Calculated properties

Q: What does PBE give for rhombohedral ordered GeTe0.75S0.25 in R3m, rhombohedral (remark: doubtful: the gap is so narrow that the bands may be inverted)?
A: The electron effective mass m* is 0.25 m0.

Q: What does r²SCAN give for monoclinic ordered Cd0.25Mg0.25Zn0.5S0.75Se0.25 in Cm, monoclinic?
A: The electron effective mass m* is 0.19 m0.

Task: estimate the r2SCAN+D4 result for rhombohedral BiSbSe2Te in R3m, rhombohedral.
Answer: electron effective mass m* 0.14 m0

Q: What does LDA give for monoclinic ordered Sn0.25Si0.75O2 in C2/m, monoclinic?
A: The electron effective mass m* is 0.38 m0.

Task: estimate the PBE result for Na2LiAgCl4 in R-3m.
Answer: electron effective mass m* 0.47 m0

Task: estimate the r²SCAN result for cubic ordered Zn0.75Cd0.25O in P-43m, cubic.
Answer: electron effective mass m* 0.12 m0

Task: estimate the SCAN result for ScInN2 in P4/mmm.
Answer: electron effective mass m* 0.14 m0

Task: estimate the PBEsol result for Ga5PAs4 in R3m.
Answer: electron effective mass m* 0.04 m0

Q: What does PBEsol give for orthorhombic TaAlLi4O6 in Amm2, orthorhombic?
A: The electron effective mass m* is 1.38 m0.

Q: What does PBE+D3(BJ) give for tetragonal PbSnMg2O4 in I4mm, tetragonal?
A: The electron effective mass m* is 0.53 m0.

Q: What does PBE+D3(BJ) give for a sheet of Bi2Te3 in R-3m (3 layers)?
A: The electron effective mass m* is 0.08 m0.

Q: What does PBEsol give for monoclinic HgCd2Zn3S6 in Pm, monoclinic?
A: The electron effective mass m* is 0.12 m0.

Task: estimate the LDA result for hexagonal BiTeCl in P6_3mc, hexagonal.
Answer: electron effective mass m* 0.17 m0
Experiment gives BiTeCl (P63mc) an electron mass of 0.2 m_e (doped, in the basal plane, Shubnikov-de Haas oscillations).

Task: estimate the TPSS result for trigonal Al3Ga2InP6 in P31m, trigonal.
Answer: electron effective mass m* 0.30 m0

Task: estimate the PBE+D3(BJ) result for monoclinic ordered Mg0.5Zn0.5Se0.25Te0.75 in Pm, monoclinic.
Answer: electron effective mass m* 0.12 m0

Task: estimate the PBE+D3(BJ) result for a sheet of monoclinic ordered InSe0.75S0.25 in Pm, monoclinic (1 layer).
Answer: electron effective mass m* 0.20 m0

Task: estimate the LDA result for orthorhombic Al3P2As in Imm2, orthorhombic (remark: doubtful).
Answer: electron effective mass m* 0.31 m0

Q: What does r²SCAN give for trigonal WMoScCsO8 in P3m1, trigonal?
A: The electron effective mass m* is 1.26 m0.

Task: estimate the r²SCAN result for orthorhombic SnGeSi4 in Imm2, orthorhombic.
Answer: electron effective mass m* 0.28 m0

Task: estimate the LDA result for monoclinic ordered InTe0.25Se0.25S0.5 in Pm, monoclinic (remark: doubtful: the gap is so narrow that the bands may be inverted).
Answer: electron effective mass m* 0.09 m0

Task: estimate the PBE+D3(BJ) result for SnSSe in P3m1.
Answer: electron effective mass m* 0.32 m0

Q: What does PBE give for rhombohedral HfZrPbCaO6 in R3m, rhombohedral (remark: doubtful)?
A: The electron effective mass m* is 0.47 m0.

Q: What does PBE give for orthorhombic ZrHfY2O7 in Imma, orthorhombic?
A: The electron effective mass m* is 0.70 m0.

Q: What does PBE give for monoclinic BiSnSbTe4 in C2/m, monoclinic?
A: The electron effective mass m* is 0.12 m0.

Q: What does PBE give for tetragonal NbZrHfAlO8 in I-4, tetragonal?
A: The electron effective mass m* is 1.36 m0.

Task: estimate the PBE result for monoclinic HfGe2Si3N8 in Cm, monoclinic.
Answer: electron effective mass m* 0.30 m0

Q: What does PBEsol give for orthorhombic Zn2HgSeTe2 in Imm2, orthorhombic (remark: doubtful: the gap is so narrow that the bands may be inverted)?
A: The electron effective mass m* is 0.03 m0.

Q: What does PBE+D3(BJ) give for rhombohedral Sn2HfS6 in R-3, rhombohedral?
A: The electron effective mass m* is 0.49 m0.

Q: What does PBEsol give for ZrTi3S4O4 in Cm?
A: The electron effective mass m* is 1.53 m0.

Q: What does r²SCAN give for cation-ordered wurtzite WZn3N4 (remark: doubtful)?
A: The electron effective mass m* is 0.83 m0.

Q: What does PBE+D3(BJ) give for orthorhombic Sb2S3 in Pnma, orthorhombic?
A: The electron effective mass m* is 0.52 m0.

Task: estimate the LDA result for tetragonal Pb3CdO4 in P4mm, tetragonal.
Answer: electron effective mass m* 0.49 m0